Calculated properties

- Ba2LaO6Ta (space group C2/m, no. 12), -0.5% uniaxial strain along [100]: r2SCAN V/N 16.2 Å³ per atom
- AsGa4NP2 (space group Pmm2, no. 25): PBEsol V/N 18.1 Å³ per atom
- Al3BAs4 (space group Cm): SevenNet-l3i5+D3(BJ) (machine-learned potential) V/N 20.3 Å³ per atom
- CH3BrClF (space group Pnma): r2SCAN+D3(BJ) V/N 14.2 Å³ per atom
- As2Bi2Hf3Zr (space group P3m1, no. 156): optB88-vdW V/N 23.1 Å³ per atom
- Br6K2Pd (space group R-3, no. 148): HSE06+D3(BJ) V/N 28.6 Å³ per atom
- C15 Al2Ho: MACE-MPA-0 (machine-learned potential) (remark: not the ground state) V/N 20.2 Å³ per atom
- CoNiZr2 (space group Amm2, no. 38), -1% uniaxial strain along [001]: PET-OMAD-S (machine-learned potential) V/N 15.9 Å³ per atom
- Sc4BSb2 (space group I4/mmm): PET-OMAD-S (machine-learned potential) V/N 21.3 Å³ per atom
- ZnY2Pd3 (space group P4/mmm), +1% biaxial strain in the (001) plane: PBEsol V/N 18.6 Å³ per atom
- AlGaPSb (space group P3m1, no. 156): r2SCAN+D3(BJ) V/N 24.4 Å³ per atom
- delafossite CuInO2: LDA V/N 13.4 Å³ per atom [experimental value: volume 13.60 Å³/atom (diffraction)]
- SSeSn4Te2 (space group C2/m, no. 12): PET-OMat-S (machine-learned potential) V/N 29.5 Å³ per atom
- HgPb2Te4Zn (space group P2/m, no. 10): PET-OMAD-S (machine-learned potential) V/N 28.8 Å³ per atom
- CZr2 (space group P-3m1, no. 164): PET-MAD-S 1.6 (machine-learned potential) V/N 17.9 Å³ per atom
- Cd2SnGeAs4 (space group Ama2): PBEsol V/N 26.7 Å³ per atom